Computed values

AM05 run on Tl4Ta2S11 (P-1, triclinic) finished: average volume per atom = 27.0 Å³/atom; vs lab value: volume 25.74 Å³/atom (diffraction)
HSE06+D3 run on alpha-Li2O finished: average volume per atom = 7.4 Å³/atom; vs lab value: volume 8.19 Å³/atom (diffraction)
GGA-PBEsol run on CsTmCdTe3 (Cmcm, orthorhombic) finished: average volume per atom = 35.6 Å³/atom; vs lab value: volume 36.54 Å³/atom (293 K, diffraction)
rVV10 run on KEuGeS4 (P2_1, monoclinic) finished: average volume per atom = 26.0 Å³/atom; vs lab value: volume 25.33 Å³/atom (167 K, diffraction)
rVV10 run on Mg3Sb2 (P-3m1, trigonal) finished: average volume per atom = 27.0 Å³/atom; vs lab value: volume 26.18 Å³/atom (diffraction)
r2SCANh run on β-BeI2 finished: average volume per atom = 35.6 Å³/atom; vs lab value: volume 33.01 Å³/atom (diffraction)
HSE run on rocksalt CaO (Fm-3m, cubic) finished: average volume per atom = 13.8 Å³/atom; vs lab value: volume 13.92 Å³/atom (298 K, diffraction)
vdW-DF-cx run on CaFeSi2O6 (C2/c) finished: average volume per atom = 11.1 Å³/atom; vs lab value: volume 11.27 Å³/atom (298 K, diffraction)
rev-vdW-DF2 run on Ag5IO6 (R-3c, rhombohedral) finished: average volume per atom = 13.8 Å³/atom; vs lab value: volume 13.63 Å³/atom (diffraction)
r2SCAN+D3 run on PrB6 (Pm-3m, cubic) finished: average volume per atom = 10.0 Å³/atom; vs lab value: volume 10.00 Å³/atom (diffraction)
LAK run on perovskite YTiO3 (Pnma) finished: average volume per atom = 11.8 Å³/atom; vs lab value: volume 11.55 Å³/atom (293 K, diffraction)
rev-vdW-DF2 run on zircon-type TmPO4 finished: average volume per atom = 11.6 Å³/atom; vs lab value: volume 11.62 Å³/atom (diffraction)
r2SCAN+rVV10 run on Hg7InS6Cl5 (P-1, triclinic) finished: average volume per atom = 25.1 Å³/atom; vs lab value: volume 25.02 Å³/atom (293 K, diffraction)
optB86b-vdW run on 1T-HfTe2 (P-3m1, trigonal) finished: average volume per atom = 29.8 Å³/atom
LAK run on scheelite-type ZrGeO4 finished: average volume per atom = 10.8 Å³/atom; vs lab value: volume 10.41 Å³/atom (diffraction)
vdW-DF3-opt2 run on orthorhombic SiSe2 finished: average volume per atom = 27.2 Å³/atom; vs lab value: volume 28.28 Å³/atom (diffraction)
HSEsol run on Sr2CaWO6 (P2_1/c, monoclinic) finished: average volume per atom = 13.5 Å³/atom; vs lab value: volume 13.84 Å³/atom (293 K, diffraction)
PBE0 run on Cs2MgSn3Se8 (P2_12_12_1, orthorhombic) finished: average volume per atom = 36.8 Å³/atom; vs lab value: volume 33.29 Å³/atom (293 K, diffraction)
HSEsol run on Cr7C3 (Pnma, orthorhombic) finished: average volume per atom = 10.5 Å³/atom; vs lab value: volume 9.63 Å³/atom (diffraction)
B3LYP run on TbScO3 (Pnma, orthorhombic) finished: average volume per atom = 12.6 Å³/atom; vs lab value: volume 12.39 Å³/atom (diffraction)
GGA-PBEsol run on B20 RuGe (P213) finished: average volume per atom = 14.1 Å³/atom
HSEsol run on CuAl2O4 (Fd-3m) finished: average volume per atom = 9.2 Å³/atom; vs lab value: volume 9.33 Å³/atom (diffraction)
r2SCAN0 run on Ni2In-type MnPtGa finished: average volume per atom = 15.4 Å³/atom; vs lab value: volume 15.08 Å³/atom (diffraction)
BEEF-vdW run on BaLa2In2S7 (Pbam, orthorhombic) finished: average volume per atom = 25.4 Å³/atom